compound & space group & expt. & functional & remark & ΔH$_{f}$ [eV/atom] \\
\hline
trigonal Ta$_{5}$NbCN$_{2}$ & No. 156 & - & HSE06 & doubtful: it includes the strain energy of another functional's geometry & -0.9 \\
tetragonal Mg$_{2}$ScZrAu$_{2}$In$_{2}$ & No. 115 & - & vdW-DF3-opt2 & - & -0.5 \\
tetragonal Cs$_{2}$O (cesium oxide) & No. 136 & Cs2O (R-3m): formation enthalpy -82.1 kcal/mol (298 K) & PBEsol & - & -1.0 \\
cubic Mg$_{2}$Y intermetallic & No. 227 & Mg2Y (P63/mmc): formation enthalpy -42.61 kJ/mol (calorimetry) & r2SCAN & - & -0.1 \\
rhombohedral In$_{6}$GaSb$_{2}$As$_{5}$ & No. 160 & - & r2SCAN & - & -0.3 \\
trigonal NaLiHgF$_{6}$ (sodium lithium mercury fluoride) & No. 149 & - & PET-MAD-S 1.6 (machine-learned potential) & - & -1.9 \\
monoclinic CaBi$_{2}$SO$_{3}$ & No. 8 & - & LDA & - & -1.5 \\
cubic Ba$_{2}$SrSeO$_{6}$ & No. 225 & - & HSE06 & - & -2.2 \\